First-principles data

At the HSE06 hybrid DFT level, KLi4NBr2 (R-3m) shows a V/N of 18.2 A^3/atom. At the PET-OMat-S (machine-learned potential) level, NbRh2Cu (P4/mmm) shows an elastic stiffness coefficient c44 of 100.6 GPa, a Poisson's ratio (Voigt–Reuss–Hill average) of 0.302, a longitudinal wave speed cL in a polycrystal of 5.729 km/s, a polycrystalline shear wave velocity of 3.051 km/s and a Debye temperature (elastic) of 417.0 K. At the DFT-LDA level, WNbTe4 (Amm2) shows a theoretical band gap Eg of 0.00 eV. At the DFT (PBEsol) level, bixbyite In2O3 (Ia-3) (+1.5% biaxial strain in the (111) plane) shows a theoretical band gap Eg of 0.95 eV. In the lab, unstrained In2O3 (cubic, Ia-3) shows a band gap of 2.8 eV. At the DFT (PBEsol) level, Fe2Co3Si (P-3m1) shows a lowest optical phonon frequency at Γ (imaginary shown as negative) of 175.3 cm⁻¹. At the r2SCAN+D3(BJ) level, LiYOSe (R3m) shows a V/N of 16.9 A^3/atom. According to DFT (PBEsol), SrLaAuIn (F-43m, no. 216) has a lowest optical phonon frequency at Γ (imaginary shown as negative) of 41.20 cm⁻¹. According to rev-vdW-DF2, Ta2W5 (I4/mmm) has a density of states N(E) averaged over approximately EF ± 0.2 eV of 0.431 states/eV per atom. At the DFT (PBEsol) level, ReAlPb (I4mm) shows a ΔEf of 0.36 eV per atom. According to r2SCAN meta-GGA, Ni2Cu2Al (I4/mmm, no. 139) (-1% isotropic strain within the (001) plane) has a unit-cell parameter a of 2.768 Å, a lattice constant c of 14.73 Å, a mass per unit volume of 7.990 g/cm3, an average nearest-neighbor distance of 2.436 Å, a minimum first-shell distance around Al of 2.430 Å and a first-shell Al bond distance (max.) of 2.430 Å. According to vdW-DF-C09, TeSe2 (R-3m, no. 166) has a V/N of 27.6 A^3/atom. At the r2SCAN meta-GGA level, Pb3SnSe3Te (R3m, no. 160) shows an electron effective mass m* of 0.16 m0. At the HLE16 level, ZnHfO3 (R3c, no. 161) shows a one-third of the trace of the high-frequency dielectric tensor of 4.127, an orientationally averaged refractive index in the long-wavelength limit of 2.031 and a double refraction (ne − no) of -0.016. At the HSE06 hybrid DFT level, Mg2Zn2Se3Te (C2, no. 5) shows a ΔEf of -1.04 eV per atom. At the r2SCAN meta-GGA level, Cd4S3Se (Pmm2, no. 25) shows a theoretical band gap Eg of 1.33 eV. At the PBEsol+DMFT level, RuPt (P-3m1, no. 164) shows a maximum dynamically screened moment of a d shell in the paramagnetic state of 0.161 Bohr magnetons, a largest equal-time local magnetic moment of any d shell of 1.599 Bohr magnetons and a m*/m_band of 1.113. At the DFT-LDA level, MgZn4Se2Te3 (I-4m2, no. 119) (uniaxially strained by +1.2% along [001]) shows a theoretical band gap Eg of 0.91 eV. At the HSE12s level, hcp gold (P63/mmc, no. 194) (uniaxially strained by +1% along [11-20]) shows a V/N of 17.7 A^3/atom. In the lab, unstrained Au (P63/mmc) shows a volume of 17.77 Å³/atom (diffraction). According to HSE06+BSE, LiAlO2 (I-42d) has an Eb^exc of the direct-exciton ground state of 0.761 eV, an excitation energy of the lowest-lying bright excitonic state of 6.405 eV and a n(589 nm) with excitonic effects of 1.733. In experiments on LiAlO2 (orthorhombic, Pna21), the refractive index is 1.604 (at 589 nm, least principal value). At the r2SCAN+D3(BJ) level, BiSeI (bismuth selenide iodide) (P21/m, no. 11) shows a unit-cell parameter a of 6.814 Å, a b-axis lattice constant of 4.224 Å, a lattice constant c of 7.525 Å, a mass per unit volume of 6.367 g/cm3, an average nearest-neighbor distance of 2.951 Å and an I–neighbour distance averaged over the 3 closest atoms of 3.269 Å. As measured, BiSeI (Pnma) has a density of 7.16 g/cm³ (298 K, X-ray). According to r2SCAN meta-GGA, Mg3Ga2O6 (R3m, no. 160) (-1.6% isotropic strain within the (0001) plane) has a strain-induced change in total energy of 5.877 meV/atom and an average of the two in-plane principal stresses (tension taken as positive) of -5.491 GPa. According to DFT (PBEsol), K4SnPbSe2Te2 (Pm, no. 6) has a V/N of 39.2 A^3/atom. According to PET-OMat-S (machine-learned potential), Ti2WZn (Fm-3m, no. 225) has a polycrystalline shear modulus in the Voigt-Reuss-Hill approximation of 39.59 GPa, an E_Hill of 108.7 GPa, an elastic stiffness coefficient c11 of 200.2 GPa, an elastic stiffness coefficient c12 of 104.3 GPa, an elastic stiffness coefficient c13 of 122.4 GPa and an elastic stiffness coefficient c33 of 182.5 GPa. At the r2SCAN meta-GGA level, In3Ga3As4P2 (P3m1, no. 156) shows an electron effective mass m* of 0.05 m0.